DFT results

* indium antimonide InSb: PET-OMAD-S+D3(BJ) (machine-learned potential) volume 33.3 Å³/atom; vs experimental value: volume = 34.12 Å³/atom (diffraction)
* AsAu₂Na₄P in #38: GGA-PBEsol (remark: doubtful: the gap is so narrow that the bands may be inverted) mean electron effective mass 0.15 m_e
* ordered Mg₀.₇₅Zn₀.₂₅S in #166: HISS+SOC calculated smallest direct gap 3.762 eV
* antiperovskite BiMg₃N, pressure: 10 GPa: GGA-PBEsol lowest optical phonon at the zone centre (negative if imaginary) 168.0 cm⁻¹, mean lattice thermal conductivity at 300 K 10.23 W/(m K), mean lattice thermal conductivity at 300 K with a single isotope of each element 10.56 W/(m K)
* tantalum chromium carbide TaCrC in #156: MACE-MPA-0 (machine-learned potential) volume 11.9 Å³/atom
* δ-Al₃Pd₂, +2% equibiaxial strain in (112̄0), other strain components zero: r²SCAN lowest optical phonon at the zone centre (negative if imaginary) 133.3 cm⁻¹
* MgCdHg3O5 in P1: GGA-PBEsol formation energy -0.86 eV/atom
* strontium magnesium antimonide Sr₂MgSb₂ in #36: r2SCAN+rVV10 hole mass (harmonic mean over directions) 0.336 m_e
* Ge₂O₆Zr in #162: GW (G0W0@r2SCAN) calculated smallest direct gap 5.829 eV
* intermetallic ZrPtAl in #194: HSE density of states within about 0.2 eV of the Fermi level 0.457 states/eV per atom
* intermetallic MoNi₂ in #15: GGA-PBEsol formation energy -0.05 eV/atom
* CsKAu2F8 in Imm2: HSE calculated band gap 4.86 eV
* Sr2Rh3Zn in R-3m: GGA-PBEsol lowest optical phonon at the zone centre (negative if imaginary) 78.56 cm⁻¹, resistivity from phonons at 300 K (in the basal plane) 44.54 μΩ cm, resistivity from phonons at 300 K (along c) 105.0 μΩ cm, electron-phonon coupling constant λ 0.490, electrons' mean free path at 300 K 4.814 nm
* iron vanadium sulfide FeV₂S₆ in #12: rVV10 density of states within about 0.2 eV of the Fermi level 0.434 states/eV per atom
* Ti2Au2C in R-3m: MS-PBEl density of states within about 0.2 eV of the Fermi level 0.428 states/eV per atom
* intermetallic MoRu₂Al in #123: r²SCAN calculated band gap 0.00 eV
* Mg2YSi2 in P4/mmm, -0.8% biaxial strain in the (001) plane: WC density of states within about 0.2 eV of the Fermi level 0.370 states/eV per atom, energy relative to the unstrained cell 1.433 meV/atom, mean in-plane stress, positive in tension -1.273 GPa
* Sc2ZrO in Cmmm: GGA-PBEsol formation energy -1.53 eV/atom
* cesium osmium fluoride CsOsF₆ in #148, uniaxial strain ∥ [11̄00]: +3%: HSE lowest optical phonon at the zone centre (negative if imaginary) 15.39 cm⁻¹
* ordered Sn₀.₂Ge₀.₇Si₀.₁ in #8: GGA-PBEsol density of states within about 0.4 eV of the Fermi level 0.066 states/eV per atom
* ordered GaP₀.₂₅Sb₀.₇₅ in #8, -2.4% equibiaxial strain in (001), other strain components zero: GGA-PBEsol (remark: without LO-TO splitting) highest zone-center phonon frequency 340 cm-1
* Hf₃O₈Si in #71: PET-OMAD-S (machine-learned potential) transverse speed of sound in a polycrystal 3.502 km/s, elastic Debye temperature 520.6 K
* lithium strontium lead phosphide Li₂SrPbP₂ in #164: GGA-PBEsol formation energy -0.64 eV/atom
* cesium potassium ruthenium hydride Cs₂KRuH₆ in #225: HSE (remark: doubtful: the result may have an error that comes from the set-up or the analysis) largest spin moment on one atom 0.686 μB
* rhombohedral O₃V₂, ε_biax = +1% in the (112̄0) plane: HSE (remark: doubtful: it relaxed to a cell whose proportions differ from the given one's by over 8%) net magnetic moment 0.80 μB/atom
* intermetallic RuNiIr in #107, lattice fixed to that of RuNiCu: rev-vdW-DF2 density of states within about 0.2 eV of the Fermi level 1.279 states/eV per atom, mean Fermi velocity 3.860 10⁵ m/s
* intermetallic WCu₅ in #155: HSE density of states within about 0.2 eV of the Fermi level 0.321 states/eV per atom, spin polarisation near the Fermi level -2.34 %, shear modulus (Hill average) 48.68 GPa, Young's modulus (Hill average) 131.9 GPa, elastic constant C11 247.7 GPa, elastic constant C12 134.2 GPa
* intermetallic LiPd₂Au₉ in #164: LDA (remark: doubtful: it includes the strain energy of another functional's geometry) formation energy -0.15 eV/atom
* intermetallic Cr₃Co₄Zn in #166: r²SCAN lowest optical phonon at the zone centre (negative if imaginary) 144.9 cm⁻¹
* intermetallic MgTiIrGa in #216: GGA-PBEsol (remark: doubtful) mean electronic relative permittivity 21.33, mean lattice thermal conductivity at 300 K 8.075 W/(m K), mean lattice thermal conductivity at 300 K with a single isotope of each element 8.166 W/(m K), long-wavelength refractive index (mean over directions) 4.618
* calcium yttrium scandium telluride Ca₄YScTe₆ in #12: GGA-PBEsol elastic Debye temperature 258.6 K
* ordered Cd₀.₅Hg₀.₅Se in #8, ε_biax = +1.5% in the (001) plane: PET-MAD-S 1.6+D3(BJ) (machine-learned potential) volume 29.1 Å³/atom